{"compound": "Tl3TaS4", "space_group": "I-43m", "method": "r²SCAN with spin-orbit coupling", "energy gap from the r2SCAN meta-GGA with spin-orbit interaction [eV]": 2.32, "measured": "band gap 2.7 eV (optical absorption edge)"}
{"compound": "Cs5CuBi2", "space_group": "R-3m", "method": "r²SCAN with spin-orbit coupling", "energy gap from the r2SCAN meta-GGA with spin-orbit interaction [eV]": 0.68}
{"compound": "Lu2H2TeSe", "space_group": "#26", "method": "r²SCAN with spin-orbit coupling", "energy gap from the r2SCAN meta-GGA with spin-orbit interaction [eV]": 1.78}
{"compound": "LiAcTeF2", "space_group": "#166", "method": "r²SCAN with spin-orbit coupling", "energy gap from the r2SCAN meta-GGA with spin-orbit interaction [eV]": 3.25}
{"compound": "Rb2Te2", "space_group": "#10", "method": "r²SCAN with spin-orbit coupling", "energy gap from the r2SCAN meta-GGA with spin-orbit interaction [eV]": 0.79}
{"compound": "rock-salt PbTe", "method": "r²SCAN with spin-orbit coupling", "energy gap from the r2SCAN meta-GGA with spin-orbit interaction [eV]": 0.10, "measured": "band gap 0.32 eV (rock salt, 300 K, earlier experiment)"}